DFT results

According to PET-MAD-S 1.6 (machine-learned potential), neutral interstitial Co (Co<sub>i</sub>) in fluorite-type CoSi<sub>2</sub> (No. 225) (24-atom cell, Si-rich growth conditions) has a formation energy of 0.7 eV. At the HSE06@PBE level, a (11-20) slab of Zn<sub>4</sub>SSe<sub>2</sub>Te (No. 156) (d<sub>slab</sub> = 4.0 Å) shows a calculated smallest direct gap of 3.800 eV. According to DFT (PBEsol), a neutral P vacancy (next to 4 Ga) in InGaAsP (Pmm2) (24-atom cell, from the pure elements) has a formation energy of 2.7 eV. At the DFT (PBEsol) level, the (001) surface of ZrOS (P213) (5.7 Å film) shows an electron affinity of 3.2 eV. At the DFT (PBE) level, a (11-20) slab of LuYO<sub>3</sub> (No. 164) (d<sub>slab</sub> = 3.6 Å) shows an ionization energy of 4.7 eV. According to r2SCAN meta-GGA, the (100) surface of TiVCo2Si2 (Pmn21) (5.4 Å film) has a surface energy of 2.9 J/m². At the DFT (PBE) level, N-site O (O<sub>N</sub>) (site 2 of 2) in β-Si<sub>3</sub>N<sub>4</sub> (1 of 16 replaced) (remark: doubtful: it includes the strain energy of another functional's geometry) shows a substitution energy of 1.1 eV. At the optB88-vdW level, InAlN2 (P3m1) shows a calculated band gap of 1.0 eV. Experiment gives Al0.5In0.5N (alloy, wurtzite, P63mc) an optical gap of 2.56 eV (film, sputtered on sapphire, degenerate n-type 10^20-10^21 cm-3, Burstein-Moss shifted). At the DFT (PBEsol) level, the (110) surface of B2 NiMn (Pm-3m) (12.2 Å film) shows a density of states within about 0.2 eV of the Fermi level of 0.659 states/eV per atom, a spin polarisation near the Fermi level of -29.11 % and a largest spin moment on one atom of 3.570 μB. At the DFT (PBE) level, NbTaY<sub>2</sub>O<sub>8</sub> (No. 5) shows a bulk modulus of 142 GPa. According to PET-OMat-S (machine-learned potential), Sn<sub>2</sub>NiPtHf<sub>2</sub> (No. 160) has a lowest optical phonon at the zone centre (negative if imaginary) of 87.65 cm⁻¹. According to revTPSS, α-quartz BeF<sub>2</sub> (No. 152) (remark: doubtful: it includes the strain energy of another functional's geometry) has a formation energy of -3.2 eV per atom. In the lab, BeF2 (P3121) shows a formation enthalpy of -1027 kJ/mol (298 K, Kubaschewski thermochemical tables). According to DFT (PBE), a (11-20) slab of AlGaInAs<sub>3</sub> (No. 156) (d<sub>slab</sub> = 8.2 Å) has an ionization energy of 5.0 eV. According to DFT-LDA, the (001) surface of Ta3Nb2 (C2/m) (5.1 Å film) has a surface energy of 2.8 J/m². At the MACE-MPA-0 (machine-learned potential) level, the (010) surface of W3Ge2Si4 (C2/m) (6.9 Å film) shows a surface energy of 1.7 J/m². According to LAK, Hf-site Zr (Zr<sub>Hf</sub>) in HfSiS (No. 129) (-1% biaxial strain in the (001) plane, 1/8 doping) (remark: doubtful: it includes the strain energy of another functional's geometry) has a substitution energy of -0.3 eV.